Compound & Space group & Case & Functional & Result & experimental value \\
\hline
OsRh₃B₈ & Amm2 & biaxially strained by -0.8% in the (001) plane & LDA & cell length a 4.574 Å; length of lattice vector b 5.747 Å; c-axis length 8.007 Å; density 9.236 g/cm³; mean nearest-neighbour (NN) spacing 1.890 Å; minimum distance from Os to its nearest neighbors 2.131 Å & - \\
ZrV5CN5 & P3m1 & - & r2SCAN & cell length a 2.848 Å; c-axis length 15.67 Å; density 6.455 g/cm³; mean nearest-neighbour (NN) spacing 2.067 Å; minimum distance from N to its nearest neighbors 2.036 Å; longest N bond length in the first coordination shell 2.498 Å & - \\
Ag₄SbAs & P4mm & - & PBE & cell length a 4.255 Å; c-axis length 6.765 Å; density 8.514 g/cm³; mean nearest-neighbour (NN) spacing 2.776 Å; minimum distance from Sb to its nearest neighbors 2.752 Å; longest Sb bond length in the first coordination shell 3.011 Å & - \\
Hf₂CSi & Pmmn & - & r2SCAN & cell length a 3.254 Å; length of lattice vector b 5.109 Å; c-axis length 7.519 Å; density 10.55 g/cm³; mean nearest-neighbour (NN) spacing 2.342 Å & - \\
Pb₂BiTaO₆ & P4/mmm & pressurized to 9 GPa & PBE & cell length a 4.170 Å; c-axis length 8.387 Å; density 10.25 g/cm³; mean nearest-neighbour (NN) spacing 2.210 Å; minimum distance from O to its nearest neighbors 1.931 Å; longest O bond length in the first coordination shell 2.085 Å & - \\
Ta₄WC₅ & I4/m & uniaxial strain ε = +4.5% along [001] & PBE & cell length a 6.994 Å; c-axis length 4.653 Å; density 14.12 g/cm³; mean nearest-neighbour (NN) spacing 2.200 Å; minimum distance from Ta to its nearest neighbors 2.196 Å; longest Ta bond length in the first coordination shell 2.327 Å & - \\
K₂CoZnF₆ & P4/mmm & - & PBE+U & cell length a 4.094 Å; c-axis length 8.357 Å & - \\
TaNbP₂ & Imm2 & - & LDA & cell length a 3.294 Å; length of lattice vector b 3.307 Å; c-axis length 11.25 Å; density 9.099 g/cm³; mean nearest-neighbour (NN) spacing 2.504 Å; minimum distance from Nb to its nearest neighbors 2.504 Å & - \\
Rh₂NiCu₂Al₅ & C2/m & - & PBEsol & cell length a 11.56 Å; length of lattice vector b 4.008 Å; c-axis length 6.983 Å; density 6.374 g/cm³; mean nearest-neighbour (NN) spacing 2.455 Å; β (conventional cell) 122.0 deg & - \\
Mo2C & Pbcn & +1% biaxial strain in the (001) plane & LDA & cell length a 4.736 Å; length of lattice vector b 6.027 Å; c-axis length 5.108 Å; density 9.290 g/cm³; mean nearest-neighbour (NN) spacing 2.074 Å; minimum distance from C to its nearest neighbors 2.074 Å & Mo2C (Pbcn): a = 4.737, b = 6.032, c = 5.202 Å (powder XRD, on the paper's own axes); unstrained Mo2C (α, Pbcn): density = 8.9 g/cm³ \\
monoclinic NiP2 & C2/c & +0.8% biaxial strain in the (100) plane & PBEsol & cell length a 6.284 Å; length of lattice vector b 5.611 Å; c-axis length 5.623 Å; density 4.660 g/cm³; mean nearest-neighbour (NN) spacing 2.194 Å; minimum distance from P to its nearest neighbors 2.194 Å & NiP2 (C2/c): a = 6.374, b = 5.616, c = 5.629 Å (single crystal, 100 K, single-crystal X-ray diffraction, on the paper's own axes); unstrained NiP2 (C2/c): density = 4.576 g/cm³ (x-ray) \\
SnGe & I-4m2 & uniaxial strain ε = +2% along [110] & PBEsol & cell length a 5.503 Å; c-axis length 3.012 Å; density 6.970 g/cm³; mean nearest-neighbour (NN) spacing 2.853 Å; minimum distance from Ge to its nearest neighbors 2.853 Å; longest Ge bond length in the first coordination shell 3.012 Å & - \\
HfNbCr₂Mo₄ & P4/mmm & uniaxial strain ε = -1% along [001] & r2SCAN & cell length a 4.435 Å; c-axis length 6.202 Å; density 10.33 g/cm³; mean nearest-neighbour (NN) spacing 2.698 Å; minimum distance from Nb to its nearest neighbors 2.691 Å; longest Nb bond length in the first coordination shell 2.691 Å & - \\
TiMo₃Ge₈ & Pm & uniaxial strain ε = -1% along [100] & PBEsol & cell length a 6.307 Å; length of lattice vector b 3.428 Å; c-axis length 8.659 Å; density 8.131 g/cm³; mean nearest-neighbour (NN) spacing 2.583 Å; minimum distance from Mo to its nearest neighbors 2.551 Å & - \\
HfMoO₅ & Pmn2₁ & uniaxial strain ε = +2.4% along [010] & PBE & cell length a 3.853 Å; length of lattice vector b 4.065 Å; c-axis length 13.17 Å; density 5.707 g/cm³; mean nearest-neighbour (NN) spacing 1.895 Å; minimum distance from Mo to its nearest neighbors 1.716 Å & - \\
Sr₂ZnS₃ & Pnma & biaxially strained by -1.2% in the (001) plane & PBE & cell length a 8.433 Å; length of lattice vector b 4.045 Å; c-axis length 16.67 Å; density 3.934 g/cm³; mean nearest-neighbour (NN) spacing 2.564 Å; minimum distance from S to its nearest neighbors 2.337 Å & Sr2ZnS3 (Pnma): a = 8.458, b = 4.069, c = 16.401 Å (powder, on the paper's own axes) \\
AuTlTe₂ & I-4m2 & biaxially strained by -2.25% in the (001) plane & PBEsol & cell length a 3.668 Å; c-axis length 16.67 Å; density 9.721 g/cm³; mean nearest-neighbour (NN) spacing 2.864 Å; minimum distance from Au to its nearest neighbors 2.683 Å; longest Au bond length in the first coordination shell 2.683 Å & - \\
CuCdVF₆ & P-31c & - & PBE+U & cell length a 5.444 Å; c-axis length 9.728 Å & - \\
RbNdCoSe₃ & Cmcm & - & PBE & cell length a 4.202 Å; length of lattice vector b 15.54 Å; c-axis length 11.24 Å & - \\
Sn₄S₅Se₃ & Cm & pressurized to 4 GPa & PBE+D3(BJ) & cell length a 23.10 Å; length of lattice vector b 3.677 Å; c-axis length 6.354 Å; density 5.571 g/cm³; mean nearest-neighbour (NN) spacing 2.595 Å & - \\
Cd4Zn3SeTe6 & R3m & - & PBE & cell length a 4.505 Å; c-axis length 77.57 Å; density 5.445 g/cm³; mean nearest-neighbour (NN) spacing 2.719 Å & - \\
hexagonal La2O3 & P-3m1 & -1% uniaxial strain along [1-100] & PBE & cell length a 3.918 Å; c-axis length 6.202 Å; density 6.508 g/cm³; mean nearest-neighbour (NN) spacing 2.433 Å; minimum distance from O to its nearest neighbors 2.367 Å; longest O bond length in the first coordination shell 2.764 Å & unstrained La2O3 (D5_2 type, P-3m1): a = 3.94, c = 6.14 Å; unstrained La2O3 (P-3m1): density = 6.58 g/cm³ \\
Ta₇WC₆Si₂ & Cm & uniaxial strain ε = -0.8% along [001] & PBE & cell length a 9.790 Å; length of lattice vector b 4.454 Å; c-axis length 10.27 Å; density 12.87 g/cm³; mean nearest-neighbour (NN) spacing 2.147 Å; minimum distance from Si to its nearest neighbors 2.117 Å & - \\
rutile HfO₂ & - & pressurized to 12 GPa & PBE & cell length a 4.762 Å; c-axis length 3.191 Å; density 9.661 g/cm³; mean nearest-neighbour (NN) spacing 2.052 Å; minimum distance from O to its nearest neighbors 2.052 Å; longest O bond length in the first coordination shell 2.068 Å & HfO2 (phase not stated) at ambient pressure: density = 10.01 g/cm³ \\
Ta₂TiC₃ & P-3m1 & uniaxial strain ε = -2.4% along [0001] & PBE & cell length a 3.159 Å; c-axis length 7.479 Å; density 11.45 g/cm³; mean nearest-neighbour (NN) spacing 2.203 Å; minimum distance from Ti to its nearest neighbors 2.193 Å; longest Ti bond length in the first coordination shell 2.193 Å & - \\
AuCu₅Sn₆ & P-3m1 & uniaxial strain ε = +0.75% along [0001] & r2SCAN & cell length a 4.170 Å; c-axis length 15.46 Å; density 8.751 g/cm³; mean nearest-neighbour (NN) spacing 2.626 Å; minimum distance from Au to its nearest neighbors 2.711 Å; longest Au bond length in the first coordination shell 2.828 Å & - \\
tetradymite-type Sb2SeTe2 & R-3m & -0.8% biaxial strain in the (0001) plane & PBE+D3(BJ) & cell length a 4.158 Å; c-axis length 29.48 Å; density 6.519 g/cm³; mean nearest-neighbour (NN) spacing 2.981 Å; minimum distance from Te to its nearest neighbors 2.978 Å; longest Te bond length in the first coordination shell 2.978 Å & unstrained Sb2SeTe2 (rhombohedral tetradymite, R-3m): a = 4.178, c = 29.896 Å (300 K, hexagonal setting, powder XRD) \\
TiWAl₄ & Amm2 & uniaxial strain ε = +1% along [001] & PBEsol & cell length a 3.996 Å; length of lattice vector b 3.817 Å; c-axis length 11.97 Å; density 6.175 g/cm³; mean nearest-neighbour (NN) spacing 2.676 Å; minimum distance from Ti to its nearest neighbors 2.705 Å & - \\
gamma-SnF₂ & - & - & PBEsol & cell length a 5.049 Å; c-axis length 8.183 Å; density 4.990 g/cm³; mean nearest-neighbour (NN) spacing 2.127 Å; minimum distance from F to its nearest neighbors 2.127 Å; longest F bond length in the first coordination shell 2.324 Å & SnF2 (C2/c): density = 4.85 g/cm³ (293 K) \\
SrAg₄PSb & R3m & biaxially strained by -3% in the (0001) plane & PBEsol & cell length a 4.413 Å; c-axis length 25.07 Å; density 7.915 g/cm³; mean nearest-neighbour (NN) spacing 2.703 Å; minimum distance from Sr to its nearest neighbors 3.125 Å; longest Sr bond length in the first coordination shell 3.956 Å & - \\
VNbS₄ & - & 2D slab & LDA & cell length a 3.190 Å; length of lattice vector b 5.522 Å; mean nearest-neighbour (NN) spacing 2.351 Å; out-of-plane distance between the outermost atoms 3.087 Å & - \\
Na₂NiBiF₇ & Ima2 & - & PBE+U & cell length a 10.80 Å; length of lattice vector b 7.847 Å; c-axis length 7.735 Å & - \\